According to HSEsol, lillianite (Pb3Bi2S6) has a volume of 25 Å³ per atom. Experimentally, it has a volume of 25.89 Å³/atom (diffraction).
According to B3LYP, hardystonite (Ca2ZnSi2O7) has a volume of 13 Å³ per atom. In the lab, it shows a volume of 12.80 Å³/atom (diffraction).
At the r2SCAN+rVV10 level, Na3MoO4Cl in No. 129 shows a volume of 16 Å³ per atom. In the lab, it shows a volume of 16.66 Å³/atom (296 K, diffraction).
According to r2SCAN0, Pb2NbO2(SeO3)2Cl in No. 4 has a volume of 17 Å³ per atom. As measured, Pb2NbO2(SeO3)2Cl (P21) has a volume of 16.40 Å³/atom (293 K, diffraction).
At the r2SCAN level, Sm2Mn3Sb4S12 in C2/m shows a volume of 22 Å³ per atom. As measured, it has a volume of 22.05 Å³/atom (293 K, diffraction).
At the r2SCAN+D3 level, stannite-type copper cadmium tin selenide shows a volume of 24 Å³ per atom. In experiments on Cu2CdSnSe4 (I-42m), the volume is 24.26 Å³/atom (diffraction).
According to HSE06, cementite (Fe3C) in Pnma has a volume of 10 Å³ per atom. Measurements on it find a volume of 9.68 Å³/atom (220 K, diffraction).
According to vdW-DF2, calcium dicarbide (CaC2) in No. 139 has a volume of 17 Å³ per atom. In the lab, CaC2 (P-1) shows a volume of 16.32 Å³/atom (diffraction).
According to optB86b-vdW, gillespite I (BaFeSi4O10) has a volume of 14 Å³ per atom. Experimentally, BaFeSi4O10 (P4/ncc) has a volume of 14.19 Å³/atom (diffraction).
According to r2SCAN-L, L21 Ni2HfGa has a volume of 14 Å³ per atom. Experimentally, it has a volume of 13.81 Å³/atom (diffraction).
At the SCAN level, MnPSe3 in R-3 shows a volume of 24 Å³ per atom.
According to PBE, lithium calcium hexafluoroaluminate (LiCaAlF6) in No. 163 has a volume of 12 Å³ per atom. Experiment gives it a volume of 11.57 Å³/atom (diffraction).